Computed values

HSE06+D3 gives α-Sb₂Te₃ (+1.2% shear, axes [112̄0] and [11̄00]) a calculated band gap of 0.4 eV. As measured, unstrained Sb2Te3 (layered quintuple-layer structure, R-3m) has a band gap of 0.2 eV (scanning tunneling spectroscopy).
PBEsol+D3 predicts that BeZnSn2As4 (I-42m) has a formation energy of -0.2 eV atom⁻¹.
SevenNet-0 (machine-learned potential) gives CoHf₂ (I4/mcm) a bulk modulus B0 of 117 GPa.
DFT (LDA) predicts that PdCaP (P6₃/mmc) (+2% (101̄0) biaxial strain, out-of-plane dimension fixed) has a density of states within about 0.2 eV of the Fermi energy of 0.626 states/eV per atom.
HSE12 gives C22F14 (P21/c) (-3% biaxial strain in the (010) plane) a calculated lowest direct bandgap of 1.458 eV and a hole effective mass (harmonic mean over directions) of 3.730 m_e. When C22F14 (P21/c) is measured, the optical gap is 1.78 eV (film, spectroscopic ellipsometry).
PBEsol+D3 gives ordered Ba₀.₂₅Sr₀.₅Ca₀.₂₅S (Cmmm) a hole effective mass (harmonic mean over directions) of 0.481 m_e.
r²SCAN+rVV10 gives CoBa₃C₄ (C2/m) a formation energy of -0.1 eV atom⁻¹.
DFT-r2SCAN gives NbOBr₃ (Aem2) (fixed VOBr₃ cell) a hole effective mass (harmonic mean over directions) of 2.240 m_e.
optB88-vdW predicts that TiNi2Al5 (Cm) (remark: doubtful: it includes the strain energy of another functional's geometry) has a formation energy of -0.4 eV atom⁻¹.
r²SCAN+D3(BJ)-ATM gives CS₁₄ (R3̄m) (at a pressure of 0.5 GPa) a volume per atom of 25 Å³/atom. As measured, CS14 (R-3m) at ambient pressure has a volume of 25.30 Å³/atom (diffraction).
N12 gives ordered Hf₀.₅Zr₀.₅SSe (P3m1) (remark: doubtful: it includes the strain energy of another functional's geometry) an energy per atom referenced to the Cm atomic arrangement of 0.329 meV/atom.
r²SCAN+D3(BJ) gives In₂S₂Te (R3m) (uniaxial strain ε = -0.75% along [0001]) a cell length a of 3.918 angstrom, a c lattice constant of 28.28 angstrom, a crystal density of 5.582 g/cc, an average nearest-neighbor distance of 2.712 angstrom, a min. Te–1NN distance of 2.822 angstrom and a maximum distance from Te to its first-shell neighbors of 2.822 angstrom.